Calculated properties

PET-OMAD-S (machine-learned potential) predicts that monoclinic Zn$_2$HgAsI$_3$ [Pm, monoclinic] (+1.6% equibiaxial strain in (010)) has a cell volume per atom of 34 Å³/atom.
In the lab, KNO2 (Cm) shows a volume of 18.41 Å³/atom (diffraction). MACE-MPA-0 (machine-learned potential) gives monoclinic potassium nitrite [Cm, monoclinic] a cell volume per atom of 20 Å³/atom.
TM gives hexagonal Sr$_3$ZnGa$_3$Si$_2$ [P-62m, hexagonal] a cell volume per atom of 22 Å³/atom.
r2SCAN+SOC gives rhombohedral Sn$_5$C$_2$Ge$_3$ [R3m, rhombohedral] (under 4 GPa) a cell volume per atom of 22 Å³/atom.
LDA gives cubic ZnLaYAl [F-43m, cubic] a cell volume per atom of 24 Å³/atom.
r2SCAN+SOC gives rhombohedral BaCaIrGa [R3m, rhombohedral] a cell volume per atom of 33 Å³/atom.
HISS predicts that tetragonal BaAg$_2$SiSe$_4$ [I-42m, tetragonal] has a cell volume per atom of 26 Å³/atom.
LAK gives tetragonal Li$_2$TlPO$_4$ [I-42m, tetragonal] (-1.5% [100] uniaxial strain) a cell volume per atom of 13 Å³/atom.
PET-MAD-S 1.6+D3(BJ) (machine-learned potential) predicts that InAl3P4 [Amm2] has a cell volume per atom of 21 Å³/atom.
PBEsol predicts that rhombohedral RbScTe$_2$ [R-3m, rhombohedral] (-1% [1-100] uniaxial strain) has a cell volume per atom of 33 Å³/atom.
HSE06 predicts that cubic MnCo$_2$ [Fd-3m, cubic] has a cell volume per atom of 13 Å³/atom.
PET-OMAD-S (machine-learned potential) predicts that Hf2Ti2In [Immm] has a cell volume per atom of 20 Å³/atom.
PBEsol predicts that HfCo2ZnGe2 [P-3m1] has a cell volume per atom of 14 Å³/atom.
SevenNet-0 (machine-learned potential) predicts that Zr2TiCu [P4/mmm] (+1% biaxial strain in the (100) plane) has a cell volume per atom of 19 Å³/atom.
r2SCAN+SOC predicts that monoclinic Mg$_2$RhAl$_2$In [C2/m, monoclinic] has a cell volume per atom of 18 Å³/atom.
PBEsol predicts that TaZr4TiN6 [P4mm] has a cell volume per atom of 11 Å³/atom.
PET-OMat-S (machine-learned potential) gives monoclinic Al$_4$N$_2$PAs [Cm, monoclinic] a cell volume per atom of 16 Å³/atom.
HSE06 predicts that Ba2AuO3 [Immm] has a cell volume per atom of 18 Å³/atom.
Measurements on Bi2O3 (P-421c) find a volume of 16.91 Å³/atom (diffraction). PBEsol gives tetragonal bismuth sesquioxide [P-42$_1$c, tetragonal] a cell volume per atom of 17 Å³/atom.
When NbAs (I41md) is measured, the volume is 17.39 Å³/atom (diffraction). r2SCAN gives tetragonal niobium monoarsenide [I4$_1$md, tetragonal] a cell volume per atom of 18 Å³/atom.
As measured, CaSi (Cmcm) has a volume of 24.22 Å³/atom (diffraction). PBEsol gives CrB-type calcium monosilicide a cell volume per atom of 23 Å³/atom.
PET-OMat-S (machine-learned potential) predicts that AgNi2Cu3 [P6/mmm] has a cell volume per atom of 13 Å³/atom.
Stillinger-Weber (force field) gives tetragonal Zn$_2$SSe [P-4m2, tetragonal] a cell volume per atom of 21 Å³/atom.
PET-MAD-S 1.6 (machine-learned potential) predicts that cubic Ba$_4$PoTe$_3$ [Pm-3m, cubic] (+1.6% equibiaxial strain in (001)) has a cell volume per atom of 45 Å³/atom.
SevenNet-l3i5 (machine-learned potential) gives monoclinic InGa$_3$P$_2$Sb$_2$ [Pm, monoclinic] a cell volume per atom of 26 Å³/atom.
r2SCAN+SOC predicts that antiperovskite Sr3SnO [Pm-3m] (-1.2% biaxial strain in the (001) plane) has a cell volume per atom of 27 Å³/atom.
r2SCAN+rVV10 predicts that rhombohedral TiCrC$_2$ [R3m, rhombohedral] has a cell volume per atom of 9 Å³/atom.
Experiment gives unstrained ZnSiO3 (C2/c) a volume of 11.05 Å³/atom (diffraction). r2SCAN predicts that ilmenite-type zinc metasilicate [R-3, rhombohedral] (-1.5% [1-100] uniaxial strain) has a cell volume per atom of 9 Å³/atom.
r2SCAN predicts that hexagonal molybdenum monoarsenide [P-6m2, hexagonal] (-1% [0001] uniaxial strain) has a cell volume per atom of 16 Å³/atom.
PBEsol gives orthorhombic BaSc$_2$S$_2$Se$_2$ [Cccm, orthorhombic] a cell volume per atom of 29 Å³/atom.
AM05 gives AlSnS2 [I4/mcm] a cell volume per atom of 23 Å³/atom.
PBEsol gives monoclinic Ba$_4$Cu$_2$Sb$_3$P [Cm, monoclinic] a cell volume per atom of 32 Å³/atom.